{"compound": "TaWSSe3", "space_group": "Pm", "system": "under uniaxial strain of -1.5% in the [100] direction", "method": "DFT (PBE)", "DOS within ~0.4 eV of EF [states/eV per atom]": 0.330}
{"compound": "β-indium monoselenide", "system": "biaxially strained by -3% in the (0001) plane", "method": "DFT (LDA)", "electron band mass [mₑ]": 0.09, "measured": "unstrained InSe (phase not stated): electron mass 0.143 m_e"}
{"compound": "Ta4FeS8", "space_group": "F-43m", "method": "PET-OMat-S (machine-learned potential)", "arithmetic mean of the Voigt and Reuss shear moduli [GPa]": 23.64, "VRH-averaged elastic modulus E [GPa]": 64.67, "elastic stiffness coefficient c11 [GPa]": 101.8, "elastic stiffness coefficient c12 [GPa]": 71.56, "elastic stiffness coefficient c44 [GPa]": 31.88, "VRH Poisson's ratio": 0.368}
{"compound": "Co10B4CTe", "space_group": "I422", "system": "biaxially strained by -2% in the (001) plane", "method": "DFT (PBE)", "atomic volume [Å³/atom]": 9.2}
{"compound": "platinum ditelluride", "system": "two-dimensional structure, biaxially strained in plane by +1%", "method": "optB88-vdW", "lowest Γ-point phonon frequency excluding acoustic modes (imaginary reported as negative) [cm^-1]": 120.9}
{"compound": "atokite (Pd3Sn)", "method": "DFT (PBE)", "atomic volume [Å³/atom]": 16.5, "measured": "volume 15.71 Å³/atom (diffraction)"}
{"compound": "strontium aluminum niobate", "space_group": "P4/mmm", "system": "under uniaxial strain of +1.5% in the [100] direction", "method": "mBJ", "remark": "doubtful", "electron band mass [mₑ]": 0.52}
{"compound": "BaGa2H2", "space_group": "P-3m1", "system": "under uniaxial strain of +1.5% in the [0001] direction", "method": "PET-MAD-S 1.6 (machine-learned potential)", "atomic volume [Å³/atom]": 17.7, "measured": "unstrained BaGa2H2 (P-3m1): volume 17.40 Å³/atom (diffraction)"}
{"compound": "PtCuAl", "space_group": "P3m1", "system": "under an applied pressure of 9 GPa", "method": "LAK", "DOS within ~0.2 eV of EF [states/eV per atom]": 0.417, "Fermi velocity averaged over the Fermi surface [10⁵ m/s]": 7.417}
{"compound": "rubidium cadmium fluoride", "space_group": "Pm-3m", "system": "biaxially strained by -2.25% in the (110) plane", "method": "RPBE", "atomic volume [Å³/atom]": 18.7}
{"compound": "La2CuTiO6", "space_group": "Fm-3m", "method": "MACE-MPA-0 (machine-learned potential)", "E_form [eV per atom]": -2.82}
{"compound": "Al3P2As", "space_group": "P3m1", "method": "DFT (PBEsol)", "unit-cell parameter a [angstrom]": 3.917, "c-axis lattice parameter [angstrom]": 9.595, "density [g/cm3]": 2.836, "average nearest-neighbor distance ⟨dNN⟩ [angstrom]": 2.382, "min. Al–1NN distance [angstrom]": 2.369, "longest Al bond length in the first coordination shell [angstrom]": 2.454}
{"compound": "Ta3Nb2VN6", "space_group": "P-6", "system": "+0.5% uniaxial strain along [0001]", "method": "PET-OMAD-S (machine-learned potential)", "atomic volume [Å³/atom]": 10.9}
{"compound": "Al2AsSb", "space_group": "R3m", "system": "at 2 GPa", "method": "DFT (PBEsol)", "atomic volume [Å³/atom]": 25.3}
{"compound": "LuGaO3", "space_group": "P63/mmc", "system": "under uniaxial strain of -2.4% in the [1-100] direction", "method": "DFT (PBEsol)", "remark": "doubtful", "calculated E_gap [eV]": 2.64}
{"compound": "In2GaAl2P5", "space_group": "Cm", "method": "HSE06@PBE", "calculated direct band gap [eV]": 2.214}
{"compound": "Se3Cl2", "space_group": "P21/c", "system": "under uniaxial strain of +1.2% in the [100] direction", "method": "SCAN", "remark": "doubtful", "reciprocal of the direction-averaged inverse hole effective mass [mₑ]": 1.476}
{"compound": "Sr2Zn3As2O2", "space_group": "I4/mmm", "method": "revPBE", "remark": "doubtful: it includes the strain energy of another functional's geometry", "E_form [eV per atom]": -1.20}
{"compound": "ScInGa2O6", "space_group": "Cm", "system": "biaxially strained by +2% in the (001) plane", "method": "DFT (PBEsol)", "E_strained − E_unstrained [meV atom⁻¹]": 6.813, "mean in-plane stress σ∥ (positive = tensile) [GPa]": 4.840}
{"compound": "LiPNF", "space_group": "R3m", "system": "cell parameters taken from LiAsNF", "method": "PBE+D3(BJ)", "calculated E_gap [eV]": 0.75}
{"compound": "Ir2NiCuAl4", "space_group": "Cmmm", "system": "under uniaxial strain of +1.2% in the [010] direction", "method": "LDA (VWN)", "DOS within ~0.2 eV of EF [states/eV per atom]": 0.320}
{"compound": "HfZr3Se8", "space_group": "P-3m1", "system": "+1.5% biaxial strain in the (0001) plane", "method": "HSEsol", "calculated E_gap [eV]": 0.67}
{"compound": "HgZnS2", "space_group": "P2", "method": "DFT (PBE)", "remark": "doubtful: it includes the strain energy of another functional's geometry", "E_form [eV per atom]": -0.33}
{"compound": "HfZrS2Se2", "space_group": "P-3m1", "system": "biaxially strained by +2% in the (0001) plane", "method": "PBE+D3(BJ)", "lowest Γ-point phonon frequency excluding acoustic modes (imaginary reported as negative) [cm^-1]": 26.23}
{"compound": "Co2Ti2SiGe", "space_group": "P-6m2", "method": "DFT (PBEsol)", "calculated E_gap [eV]": 0.00}
{"compound": "PbCdSe2", "space_group": "R-3m", "system": "biaxially strained by -1.5% in the (0001) plane", "method": "DFT (r2SCAN)", "E_strained − E_unstrained [meV atom⁻¹]": 3.386, "mean in-plane stress σ∥ (positive = tensile) [GPa]": -1.408}
{"compound": "B3PAsSb", "space_group": "P3m1", "method": "DFT (LDA)", "atomic volume [Å³/atom]": 14.1}
{"compound": "CoFe", "space_group": "R-3m", "method": "AM05", "magnetic moment [Bohr magnetons per atom]": 2.04, "measured": "CoFe (phase not stated): saturation moment per atom 2.4 μB (293 K)"}
{"compound": "dititanium nitride", "space_group": "R-3m", "method": "SCAN", "calculated E_gap [eV]": 0.00}
{"compound": "WMoO6", "space_group": "Imma", "method": "DFT (r2SCAN)", "remark": "doubtful", "electron band mass [mₑ]": 0.26}
{"compound": "BiAlO3", "space_group": "P4mm", "method": "MACE-MPA-0+D3(BJ) (machine-learned potential)", "atomic volume [Å³/atom]": 12.0}
{"compound": "wurtzite cadmium telluride", "space_group": "P63mc", "method": "MACE-MPA-0+D3(BJ) (machine-learned potential)", "B0 [GPa]": 38, "measured": "CdTe (zincblende, F-43m): bulk modulus 42.4 GPa"}